formula  space group  theory  theoretical band gap [eV]  measured
ZnGaAsTe  Pmm2  HSE06  1.43  -
CdLiI3  P-3m1, #164  r2SCAN+rVV10  1.70  -
BeAg2Cs2P2  C2/m, #12  DD-r2SCANH with spin-orbit coupling  3.28  -
Li6TiI8  Fm-3m  r²SCAN  1.07  -
HgAl2CrF8  Cmmm  r2SCAN+U  2.67  -
PdAg2Br6  P-31m, #162  HSE06  1.09  -
Ga3MnMg2  Cmcm, #63  r²SCAN  0.00  -
HfTiRh2Sb2  I-42d  HSE06  1.47  -
BaZnBO3F  P-6, #174  HSE06  5.44  optical gap 5.56 eV (UV cut-off)
inverse Heusler RhFe2Ge  -  GGA-PBE  0.00  -
AlAgSi2P4  I-4, #82  HSEsol  1.84  -
LiBaP7  P-1  HSE06  2.66  -